First-principles data

Compound, Space group, Case, experiment, Functional, Remark, Result
MgCdSi2P4, "I-4, no. 82", -, -, TASK, -, calculated band gap 2.2 eV
Ti3Co2Ga3, P-62m, -, -, r2SCAN, -, density 6.87 g/cm³; energy above competing phases 42 meV/atom; cohesive energy 4.48 eV/atom; states at Fermi level 0.44 per eV per atom
Rh2ZrSi, "Cmcm, no. 63", -, -, r2SCAN, -, magnetic moment 0.0 μB/atom
MgSb2Te4, "R-3m, no. 166", -, -, phonons at Γ and the response to a field (r2SCAN+rVV10), -, "static permittivity, as AMSET was given it 72.3; polar phonon's effective energy 19 meV"
c-BP, -, -, volume 11.68 Å³/atom (diffraction), "r2SCAN, at 300 K with vibrations", -, volume at 300 K with vibrations by r2SCAN 11.79 Å³ per atom
Hf2CuSi2, "C2/m, no. 12", -, -, "r2SCAN, with independent particles", -, film's extinction coefficient k at 365 nm 2.38; film's refractive index n at 365 nm 3.05
ScPt7Ge2, "I4/mmm, no. 139", -, -, isotropic Eliashberg theory in r2SCAN, -, superconducting temperature by isotropic Eliashberg theory in r2SCAN 0.0 K
anti-CdI2-type Ti2O, "P-3m1, no. 164", -, -, linear response in r2SCAN, -, electron-phonon coupling λ 0.24
AuIn3O6, P-1, "element: O, hole: whole", -, "r2SCAN, with a whole hole", -, first inflection of the O K edge with a whole hole 529.8 eV; first peak of the O K edge with a whole hole 530.4 eV; cross-section at the first peak of the O K edge with a whole hole 0.542 Mb; tallest peak of the O K edge with a whole hole 533.5 eV
ErCoAl3, "Pnma, no. 62", -, -, r2SCAN, 4f levels left out, calculated band gap 0.0 eV
Ac2AuO2, I4/mmm, (107) surface, -, r2SCAN, -, surface energy 0.7 J/m2
Sb2TeSe2, "R3m, no. 160", "temperature: 600, bands: hse06", -, "Boltzmann transport with scattering in proportion to the density of states (r2SCAN's bands fitted to HSE06's, with spin-orbit coupling)", -, "Seebeck coefficient without doping at 600 K, with scattering in proportion to the density of states -133 μV/K"
Sr3FeTiO7, "I4mm, no. 107", -, -, r2SCAN+U, -, shear modulus 85 GPa; Young's modulus 214 GPa
Ge4SiS6, "Cc, no. 9", -, -, r2SCAN+rVV10, -, bulk modulus 19 GPa
GaAlN2, "P3m1, no. 156", -, -, r2SCAN, -, lattice thermal conductivity in its best direction at 300 K by the Boltzmann equation in r2SCAN 213.36 W/(m K)
ScSbTe3, "Pnma, no. 62", -, -, r2SCAN+D4, -, calculated Kane energy of the transition across the least direct gap 0.15 eV